double perovskite Ca₂InNbO₆
functional: PBEsol
optical permittivity ε_opt: 4.83

BaSm2CuO5 (Pnma), on the r2SCAN+D3 structure
functional: HSE06
remark: on the structure from r²SCAN+D3
optical permittivity ε_opt: 4.33

orthorhombic BaHo₂ZnO₅ (Pnma, no. 62)
functional: LDA
optical permittivity ε_opt: 4.62

zinc-blende ZnTe
functional: RPBE
optical permittivity ε_opt: 8.89
measured: electronic permittivity 7.3 (optical dielectric constant)

monoclinic Ca₄GdO(BO₃)₃ (Cm, no. 8)
functional: HSE06+D3
optical permittivity ε_opt: 2.93

bixbyite In₂O₃, r²SCAN-relaxed geometry
functional: r²SCAN with independent particles and r²SCAN's gap
optical permittivity ε_opt: 4.31
measured: electronic permittivity 3.95

cubic BaZrO₃
functional: r²SCAN+D3
optical permittivity ε_opt: 4.48
measured: electronic permittivity 4

wurtzite CdSe (P63mc)
functional: HSEsol
optical permittivity ε_opt: 6.13
measured: electronic permittivity 6.1 (wurtzite, directional average)

fluorite CdF₂
functional: revPBE+D3
optical permittivity ε_opt: 2.81
measured: electronic permittivity 2.4 (fluorite, 80 K)

monoclinic Li₂SO₄·H₂O (P2₁, no. 4)
functional: r²SCANh
optical permittivity ε_opt: 2.16

corundum-type Cr₂O₃
functional: PBE+U
optical permittivity ε_opt: 6.46
measured: electronic permittivity 6.5 (square of refractive index)

CaGa2O4 (Pna21)
functional: PBE0
optical permittivity ε_opt: 3.11

rutile TiO₂ (P4₂/mnm, no. 136)
functional: r2SCAN
optical permittivity ε_opt: 7.00
measured: electronic permittivity 6.34 (average over crystal directions)

zinc-blende CuCl (F-43m), on the r2SCAN+D4 structure
functional: r2SCAN
optical permittivity ε_opt: 4.52
measured: electronic permittivity 3.6 (γ)

rock-salt KBr
functional: PBE+D3
optical permittivity ε_opt: 2.57
measured: electronic permittivity 2.33 (NaCl structure, square of refractive index)

cubic Ba₂ZnWO₆ (Fm-3m, no. 225)
functional: PBEsol
optical permittivity ε_opt: 5.01

rock-salt SrO
functional: r²SCAN0
optical permittivity ε_opt: 3.23
measured: electronic permittivity 3.31 (NaCl type)

TlCl (Pm-3m)
functional: PBE+D3
remark: D3 may have made this false
optical permittivity ε_opt: 4.98
measured: electronic permittivity 4.76 (293 K)

monoclinic MgGa₂S₄ (C2/c, no. 15)
functional: r²SCAN0
optical permittivity ε_opt: 4.78

monoclinic LaPO₄
functional: B3LYP
optical permittivity ε_opt: 3.13

perovskite KMgF₃, r²SCAN-relaxed geometry
functional: r²SCAN with independent particles and r²SCAN's gap
optical permittivity ε_opt: 2.06
measured: electronic permittivity 1.85 (single crystal, infrared reflectivity at room temperature)

rhombohedral KIO3 (R3m)
functional: PBE+D3
optical permittivity ε_opt: 3.89

1T-ZrS2 (P-3m1)
functional: r²SCAN0
optical permittivity ε_opt: 6.29
measured: electronic permittivity 9.23 (in the basal plane, infrared reflectivity)

perovskite RbCoF₃, DFT+U geometry obtained with the r2SCAN functional
functional: r²SCAN+U with independent particles and HSE06's gap
optical permittivity ε_opt: 2.37
measured: electronic permittivity 2.18 (infrared reflectivity fit)

B1 AgBr
functional: HSE06
optical permittivity ε_opt: 4.78
measured: electronic permittivity 4.6

c-BAs
functional: revPBE
optical permittivity ε_opt: 9.91

B1 LiCl
functional: PBE+D3
optical permittivity ε_opt: 3.03
measured: electronic permittivity 2.78

CsCl-type TlBr
functional: B3LYP
optical permittivity ε_opt: 4.65
measured: electronic permittivity 5.4 (table mostly at 300 K)

antifluorite Mg₂Ge
functional: PBE
optical permittivity ε_opt: 16.9
measured: electronic permittivity 13.9

Cu3CdTi4O12 (Im-3)
functional: BLYP
optical permittivity ε_opt: 10.8

orthorhombic GeSe
functional: BLYP
remark: it relaxed far from the starting structure
optical permittivity ε_opt: 4.32

BaSm2ZnO5 (Pnma)
functional: LDA
optical permittivity ε_opt: 4.74